First-principles data

crystal	symmetry	functional	remark	calculated band-gap energy [eV]	observed
Zn3SeS2	Cc	G0W0 with spin-orbit coupling	-	3.32	-
InNi4Sb	P-6m2	r2SCAN	-	0.00	-
Ca2HgCdS4	I-42m	HSE06	-	2.58	-
CdCs2GeTe4	I-42m	HSE06	-	1.42	-
Zr4C2O	C2/m	r2SCAN	-	0.00	-
BaGa2Sb2O7	C2	HSE06	-	4.20	-
Ba2GeTe2S2	P21/m	HSE06	-	1.61	-
CuGeON	Pmc21	an optimally tuned hybrid with spin-orbit coupling	-	2.94	-
GaPrBa2Se5	Cmc21	HSE06	4f levels left out	1.76	-
Ga2Rh2Sr	Fddd	r2SCAN	-	0.00	-
LiBaP	P63/mmc	HSE06	-	1.68	-
AgAl3As2Te2	P-4m2	r2SCAN	-	1.19	-
Cd3TeSe2	P3m1	G0W0 with spin-orbit coupling	-	0.96	-
Ag6Zn7	I4/mmm	r2SCAN	-	0.00	-
GaCdSbS	R3m	HSE06	-	0.86	-
Na2Al2Te3S	C2	HSE06	-	3.20	-
InZn2PN4	Pmn21	HSE06	-	2.85	-
rock-salt SrO	Fm-3m	DD-RSH-CAM with spin-orbit coupling	-	6.36	band gap = 6.0 eV
CaV2O6	Pbcn	HSE06	-	3.83	-
Ca3Ba3Sb2N2	P63/mmc	HSE06	-	1.40	-
In2Ca2SeS4	P-3m1	HSE06	-	1.09	-
4H-SiC	-	r2SCAN	-	2.60	band gap = 3.27 eV (4-layer polytype, optical)
NbBa2N3	C2/c	G0W0 with spin-orbit coupling	-	3.03	-
BaZnCl4	Pbcn	HSE06	-	6.22	-